{"formula": "Ti2Tc3CoGe2", "sg": "P-4m2", "xc": "DFT (r2SCAN)", "heat of formation [eV atom⁻¹]": -0.41}
{"formula": "Zn₂(TeO₃)Cl₂", "sg": "Pccn, orthorhombic", "xc": "r²SCAN+rVV10", "mass density [g cm⁻³]": 4.14, "decomposition energy (negative if stable) [meV per atom]": -19, "cohesive energy [eV atom⁻¹]": 3.54}
{"formula": "Li₂VO₂N", "sg": "C2/c, monoclinic", "xc": "hybrid DFT (HSE06)", "calculated E_g [eV]": 2.77}
{"formula": "hexagonal YPdAl", "xc": "DFT (r2SCAN)", "mean atomic volume [Å3/atom]": 19.9}
{"formula": "PdO2", "sg": "P42/mnm", "xc": "DFT (r2SCAN)", "heat of formation [eV atom⁻¹]": -0.40}
{"formula": "Rb₆OSe₂", "sg": "P3̄, trigonal", "xc": "r²SCAN+rVV10", "mean atomic volume [Å3/atom]": 32.3}
{"formula": "SrPbI4", "sg": "P2/c", "xc": "r²SCAN, of the electrons alone", "optical anisotropy Δn": 0.103, "optical refractive index": 2.180}
{"formula": "Tl₄ZrS₄", "sg": "P2₁/c, monoclinic", "xc": "hybrid DFT (HSE06)", "calculated E_g [eV]": 2.79}
{"formula": "Cr₂Se₂IBr", "sg": "Pmmm, orthorhombic", "xc": "r²SCAN+rVV10", "E(lowest non-FM order) − E(FM) [meV per magnetic atom]": 1}
{"formula": "Cs₂Bi₂ZnS₅", "sg": "Pnma, orthorhombic", "xc": "r²SCAN+rVV10", "heat of formation [eV atom⁻¹]": -0.96}
{"formula": "LiNiIn₂", "sg": "Fm3̄m, cubic", "xc": "DFT (r2SCAN)", "solar absorption efficiency of a flat surface [%]": 37, "−Re(ε)/Im(ε) at a wavelength of 633 nm": 0.00, "R(633 nm) [%]": 55, "visible light transmittance of a film 10 nm thick [%]": 15, "polarization contrast in reflectance at 633 nm [points]": 0, "mean imaginary relative permittivity ε″ due to interband transitions in the 800–2500 nm range": 11.5}
{"formula": "Ti₃HgO", "sg": "Pm3̄m, cubic", "xc": "DFT (r2SCAN)", "mean atomic volume [Å3/atom]": 14.6}
{"formula": "calcium chlorite", "sg": "P1̄, triclinic", "xc": "r²SCAN+rVV10", "mean atomic volume [Å3/atom]": 14.2, "expt.": "Ca(ClO2)2 (Ccce): volume 14.84 Å³/atom (293 K, diffraction)"}
{"formula": "LiTaTeO₆", "sg": "R3, rhombohedral", "xc": "DFT (r2SCAN)", "mean atomic volume [Å3/atom]": 11.3}
{"formula": "zirconium chloride", "sg": "P2/c, monoclinic", "xc": "HSE06+D3", "heat of formation [eV atom⁻¹]": -2.03, "expt.": "formation enthalpy -980.5 kJ/mol, or -2.032 eV/atom (single crystal, 298 K)"}
{"formula": "Na₂HgO₂", "sg": "I4/mmm, tetragonal", "xc": "hybrid DFT (HSE06)", "ε(0)": 6.7}
{"formula": "Na4Ag2Se3", "sg": "Imm2", "xc": "hybrid DFT (HSE06)", "mean atomic volume [Å3/atom]": 26.8}
{"formula": "lithium dititanate", "sg": "Ccc2, orthorhombic", "xc": "DFT (r2SCAN)", "net magnetization [μ_B/atom]": 0.00}
{"formula": "rocksalt scandium monophosphide", "sg": "Fm3̄m, cubic", "xc": "phonons alone in r²SCAN, at 300 K", "mean free path of conduction electrons at 300 K with the r2SCAN meta-GGA [nm]": 32.7}
{"formula": "montroydite (mercury monoxide)", "sg": "Pnma, orthorhombic", "xc": "r²SCAN, of the electrons alone, at long wavelengths", "optical refractive index": 2.357, "optical anisotropy Δn": 0.463, "expt.": "refractive index 2.5 (montroydite, at 589 nm), size of the birefringence 0.28 (montroydite, at 671 nm, greatest minus least index, Li light)"}
{"formula": "SrPb₂AuO₆", "sg": "Cmmm, orthorhombic", "xc": "r²SCAN, for the best-conducting or the mean polarisation", "photon energy at which the interband ε_2 reaches 1 for the best-conducting or the mean polarization [eV]": 0.39, "E_pl of the lowest plasmon mode (best-conducting or average polarization) [eV]": 1.38}
{"formula": "Na3As-type trisodium phosphide", "xc": "DFT (r2SCAN)", "electron DOS mass [m0]": 0.147, "effective electron mass m_n* in the direction of lowest mass [m0]": 0.144, "m*_e along the heaviest axis [m0]": 0.161, "energy of the next band above the CBM at the same k-point, relative to the CBM [eV]": 2.22, "DOS effective mass m_d* for holes [m0]": 4.547, "smallest principal effective mass of holes [m0]": 1.60}
{"formula": "Li₂FeIO₆", "sg": "R3̄, rhombohedral", "xc": "r²SCANh", "calculated smallest direct band-gap energy E_g,dir [eV]": 3.12, "mass density [g cm⁻³]": 4.93}
{"formula": "Sr₂FeH₆", "sg": "Fm3̄m, cubic", "xc": "DFT (r2SCAN)", "mean atomic volume [Å3/atom]": 11.3}
{"formula": "Cd₃O(OH)₄", "sg": "P3̄m1, trigonal", "xc": "at 0 K, the Pockels tensor", "max. clamped EO coefficient r_ij [pm/V]": 0.00, "best-direction ratio of clamped n³r to the dielectric constant along the field [pm/V]": 0.00, "maximum clamped electro-optic figure of merit n³r [pm/V]": 0.00}
{"formula": "BaPd₂Cd₃", "sg": "P6/mmm, hexagonal", "case": "spin-unpolarized", "xc": "DFT (r2SCAN)", "mean atomic volume [Å3/atom]": 23.3}
{"formula": "Na₂ZnGeS₄", "sg": "I4̄, tetragonal", "xc": "DFT (r2SCAN)", "mass density [g cm⁻³]": 2.85, "decomposition energy (negative if stable) [meV per atom]": 11, "cohesive energy [eV atom⁻¹]": 3.40}
{"formula": "trirubidium arsenate", "sg": "Pnma, orthorhombic", "xc": "r²SCAN, of the electrons alone, at long wavelengths", "optical anisotropy Δn": 0.001, "optical refractive index": 1.593}
{"formula": "TlNi₂S₂", "sg": "I4/mmm, tetragonal", "xc": "r²SCAN, from the optical spectrum", "Drude plasma frequency [eV]": 3.43}
{"formula": "Sr₃Mg₃CuCd₂", "sg": "P6̄2m, hexagonal", "xc": "DFT (r2SCAN)", "heat of formation [eV atom⁻¹]": -0.17}
{"formula": "Y4GeS3", "sg": "R-3m", "xc": "isotropic Eliashberg theory in PBEsol", "isotropic Migdal–Eliashberg critical temperature [K]": 0.0}
{"formula": "Rb₂TeI₄Cl₂", "sg": "I4/mmm, tetragonal", "case": "gap: HSE06, wavelength: 589, thickness: 500", "xc": "r²SCAN with independent particles and HSE06's gap, where absorption reaches 1 per μm", "remark": "by direct transitions alone, 0.39 eV above the indirect gap", "E(α = 1 μm⁻¹) [eV]": 2.45}